Crystal  Symmetry  System  Functional  Remark  Result  observed
CaPb2SnTe4  P4/mmm, no. 123  -2.4% (001) biaxial strain  LDA  -  volume per atom 30.0 Å³ per atom  -
Ca3Zn2P4  C2/m, no. 12  -  r2SCAN  -  density 3.406 g/cc; average nearest-neighbor distance 2.557 angstrom; cell parameter a 15.06 angstrom; unit-cell parameter b 4.048 angstrom; c-axis length 6.514 angstrom; conventional unit cell angle β 113.0 °  -
MgThBr6  P-31m, no. 162  -  rVV10  -  ΔEf -1.87 eV/atom  -
WMo2Se2Te4  P3m1, no. 156  +2% (0001) biaxial strain  HSE06  -  calculated band-gap energy 0.61 eV  -
davemaoite (CaSiO3)  Pm-3m, no. 221  -  PBEsol  -  static k value 21.8  CaSiO3 (wollastonite, P-1): static permittivity = 6.57 (60 Hz, 250 mesh powder in liquid, powder in dielectric liquid)
Mn3N  P-6m2  -  PBEsol  -  average DOS within approximately ±0.2 eV of the Fermi level 0.666 states/eV per atom; avg. Fermi velocity vF 3.420 10⁵ m/s  -
KHCl2  I4/mcm, no. 140  -  PBEsol  -  lowest optical phonon frequency at Γ (imaginary shown as negative) 56.83 cm^-1; mean electronic dielectric constant ε∞ 2.613; long-wavelength index of refraction (isotropic average) 1.616; optical birefringence (extraordinary minus ordinary) -0.142  -
Ag2ZnSiS4  I-4  -  PBEsol  -  static k value 9.4  -
In3AlPAs3  R3m, no. 160  uniaxial [1-100] strain of +1.5%  MACE-MPA-0 (machine-learned potential)  -  volume per atom 27.3 Å³ per atom  -
delta-Al3Ni2  P-3m1, no. 164  -  PBEsol+DMFT  -  largest long-lived d-shell local moment in the paramagnetic state 0.023 Bohr magnetons; instantaneous d-shell moment (maximum over sites) 0.938 Bohr magnetons; quasiparticle mass enhancement 1.101  -
YZrCd2  P4/mmm, no. 123  -  r2SCAN  -  cell parameter a 3.599 angstrom; c-axis length 7.302 angstrom; density 7.109 g/cc; average nearest-neighbor distance 3.096 angstrom; mean Cd–neighbor distance (9 nearest neighbors) 3.162 angstrom  -
Sr3SSe2  P-3m1, no. 164  -  PBEsol  -  static k value 11.5  -
NaAcSbH  P-6m2, no. 187  -  SevenNet-l3i5+D3(BJ) (machine-learned potential)  -  volume per atom 22.5 Å³ per atom  -
Ca2Ag3Sn  R-3m, no. 166  -  r2SCAN  -  volume per atom 22.9 Å³ per atom  -
InGa2Al3P6  Pmm2, no. 25  -  PET-OMAD-S (machine-learned potential)  -  ΔEf -0.44 eV/atom  -
YIrCoSi2  I-4m2, no. 119  lattice parameters set to CaIrCoSi2 values  r2SCAN  -  basal-plane resistivity due to electron-phonon scattering at room temperature 20.68 μΩ cm; phonon-induced electrical resistivity in the c direction at room temperature 9.508 μΩ cm; total EPC strength λ 0.223; electron mean free path λ (300 K) 12.14 nm  -
Pb2CrO4  I4/mmm, no. 139  -  MVS  -  net spin moment 0.29 μB/atom  -
ScAlN2  P4/mmm  +3.6% biaxial strain in the (001) plane  PBEsol  -  volume per atom 10.4 Å³ per atom  -
MgGa2  P-62m  -  PET-OMAD-S (machine-learned potential)  -  volume per atom 18.4 Å³ per atom  MgGa2 (P63/mmc): volume = 19.01 Å³/atom (diffraction)
Al2AsSb  I-42d, no. 122  -  HSE06  -  volume per atom 25.9 Å³ per atom  -
BaCu2O2  I41/amd, no. 141  -  LC-ωPBE  -  calculated band-gap energy 7.54 eV  -
Hf2Si  I4/mcm, no. 140  under biaxial strain of +2.4% in the (001) plane, other dimensions fixed  HSE06  -  average DOS within approximately ±0.2 eV of the Fermi level 0.335 states/eV per atom; energy difference ΔE with respect to the unstrained lattice 22.89 meV atom⁻¹; half-trace of the in-plane stress tensor (compression negative) 7.787 GPa  -
Na3AuS2  R-3c, no. 167  -  PBEsol  -  lowest optical phonon frequency at Γ (imaginary shown as negative) 56.53 cm^-1; mean electronic dielectric constant ε∞ 4.392; long-wavelength index of refraction (isotropic average) 2.096; optical birefringence (extraordinary minus ordinary) 0.429  -
Nb2W2CN3  P3m1  -  r2SCAN  -  ΔEf -0.71 eV/atom  -
W4Ag  I4/mmm, no. 139  -  PBEsol  -  average DOS within approximately ±0.2 eV of the Fermi level 0.883 states/eV per atom; isotropic shear modulus μ (Hill approximation) 82.72 GPa; Young's modulus (Voigt–Reuss–Hill average) 223.6 GPa; single-crystal elastic constant C11 331.2 GPa; single-crystal elastic constant C12 237.6 GPa; single-crystal elastic constant C13 211.5 GPa  -
Pb3S2Se  P-3m1, no. 164  -  PBEsol  without LO-TO splitting  maximum zone-center phonon frequency (no LO-TO splitting) 228 cm^-1  -
Mo2W5  R-3m, no. 166  -  r2SCAN  -  resistivity ρ at 300 K 5.8 μΩ cm  -
Au3In  Pmmn  -  r²SCAN+SOC  -  volume per atom 18.2 Å³ per atom  volume = 17.98 Å³/atom (diffraction)
stannite Cu2CdSnSe4  I-42m, no. 121  -  r2SCAN  without LO-TO splitting  maximum zone-center phonon frequency (no LO-TO splitting) 228 cm^-1  -
HfSnS3Se  Pm  on the lattice of TiSnS3Se  HISS  -  calculated smallest direct gap 1.940 eV  -
Be2ZnCdS4  Pc, no. 7  lattice parameters set to Be2ZnCdSe4 values  SevenNet-0 (machine-learned potential)  -  lowest optical phonon frequency at Γ (imaginary shown as negative) 65.57 cm^-1  -
Ca2Pd3Au  R-3m, no. 166  -  PET-OMat-S (machine-learned potential)  -  lowest optical phonon frequency at Γ (imaginary shown as negative) 56.33 cm^-1  -